Computed values

## VSe2, atomically thin sheet, at an in-plane biaxial strain of +1.6%
DFT (PBEsol) results
lattice parameter along the a axis: 3.313 Å
z_max − z_min of the atomic positions: 3.119 Å

## alpha-Ga(1 0 0) surface, 4.5 Å thick layer
BLYP results
work function: 3.8 eV
lab value: Ga (Cmce): work function = 4.1 eV

## Rh(1 1 1) surface, 8.7 Å thick layer
DFT (PBEsol) results
surface energy σ: 2.4 J m-2

## CaCuAlSb2(11-20) surface (#156), 6.6 Å thick layer
MACE-MPA-0 (machine-learned potential) results
surface energy σ: 0.5 J m-2

## Hf2Nb2C2PN (#139), neutral phosphorus vacancy defect, 32-atom simulation cell
DFT (PBE) results
electronic DOS in a window of about ±0.4 eV centered on the Fermi energy: 0.392 states/eV per atom

## RbLiS(1 0 0) surface (#129), 6.5 Å thick layer
PET-MAD-S 1.6 (machine-learned potential) results
surface energy σ: 0.4 J m-2

## MgCdCr4Se8 (#216)
LAK results
volume: 23 Å^3/atom

## hexagonal Laves phase ZrAl2, substitutional cadmium impurity at the aluminum site (site 1 of 2), site fraction 1/24
MACE-MPA-0 (machine-learned potential) results
substitution energy: 0.9 eV

## fct FePt(1 1 0) surface, 5.7 Å thick layer
DFT (PBEsol) results
remark: doubtful
near-E_F spin polarization: -49.15 %

## AgCuNiSn (#216)
DFT (PBEsol) results
bulk modulus B: 140 GPa

## Ge2BiSb3Te8 (#6), atomically thin sheet, 2 layers thick
rev-vdW-DF2 results
remark: doubtful
work function: 5.3 eV

## cubic PbTiO3 (Pm-3m)
DFT (PBE) results
highest zone-center phonon frequency of the computed cell: 765.3 cm⁻¹

## PdTeSe (P3m1), (11-20) surface, 3.9 Å film
DFT (PBEsol) results
EA: 4.1 eV

## Ag4In2SnSb (#25), neutral tin vacancy defect, 32-atom simulation cell, with respect to the elemental phases
MACE-MPA-0 (machine-learned potential) results
E_f: 0.1 eV

## Co (Fm-3m)
DFT-LDA results
electronic DOS in a window of about ±0.4 eV centered on the Fermi energy: 1.307 states/eV per atom
near-E_F spin polarization: -41.64 %
maximum site-projected spin moment: 1.568 Bohr magnetons
lab value: Co (cubic close-packed (fcc), nanocrystalline, Fm-3m): ordered moment = 1.8 μB (film, 21.6 nm, for Co, 300 K, SQUID magnetometry)

## WN, slab model of the (10-10) surface, around 8 Å in thickness
DFT (PBE) results
electronic DOS in a window of about ±0.2 eV centered on the Fermi energy: 0.513 states/eV per atom

## TaNbN (P31m), neutral Ta vacancy, 27-atom cell, from the pure elements
WC results
remark: doubtful: it includes the strain energy of another functional's geometry
E_f: 3.2 eV

## Li2TaNbO6 (#146), neutral lithium-on-niobium antisite, 40-atom simulation cell, with respect to the elemental phases
PW91 results
remark: doubtful: it includes the strain energy of another functional's geometry
E_f: 11.7 eV

## FeCu (P4/mmm)
vdW-DF-cx results
magnetization M: 1.3 μB/atom
lab value: FeCu (alloy, Fm-3m): saturation moment per atom = 1.162 μB (0 K, saturation magnetization)

## AgCoAl(1 1 0) surface (#107), 8.2 Å thick layer
DFT (r2SCAN) results
electronic DOS in a window of about ±0.2 eV centered on the Fermi energy: 0.647 states/eV per atom

## hcp Ag (P63/mmc), (0001) surface, 11.7 Å film
DFT (PBEsol) results
remark: doubtful: the k-mesh, or the interpolation on it, may be too coarse
work function: 4.6 eV
lab value: Ag (Fm-3m): work function = 4.6 eV

## GaInO3 (R32), Zn substituting for In, 1 in 8
DFT (r2SCAN) results
net spin magnetisation per cell: 1 Bohr magnetons
maximum site-projected spin moment: 0.102 Bohr magnetons

## K2AuBi (#63)
DFT (PBE) results
volume: 37 Å^3/atom

## wurtzite AlP (P63mc), (10-10) surface, 10.0 Å film
HSE06@PBE results
VBM depth below vacuum: 6.2 eV

## CuPt-ordered InGaP2(11-20) surface, 8.0 Å thick layer
DFT (PBEsol) results
surface energy σ: 0.7 J m-2

## Al5Ga3As4Sb4 (#6)
DFT (r2SCAN) results
heat of formation: -0.4 eV atom⁻¹

## CoFe(1 1 0) surface (#221), 7.9 Å thick layer
DFT (PBEsol) results
electronic DOS in a window of about ±0.2 eV centered on the Fermi energy: 0.701 states/eV per atom
near-E_F spin polarization: -56.50 %
maximum site-projected spin moment: 2.822 Bohr magnetons

## Mg2SnSiN4 (#82), substitutional indium impurity at the silicon site, 1-in-4 doping, with +3% equibiaxial strain parallel to (001)
PET-OMat-S (machine-learned potential) results
substitution energy: 4.8 eV

## TiSi2O6 (#21)
hybrid DFT (HSE06) results
calculated energy band gap: 6.0 eV

## In2PSb (P3m1)
optB88-vdW results
volume: 32 Å^3/atom

## KNaSe (#216)
SevenNet-l3i5+D3(BJ) (machine-learned potential) results
bulk modulus B: 21 GPa

## CdZn5S4Se2 (#8)
MACE-MPA-0+D3(BJ) (machine-learned potential) results
heat of formation: -0.8 eV atom⁻¹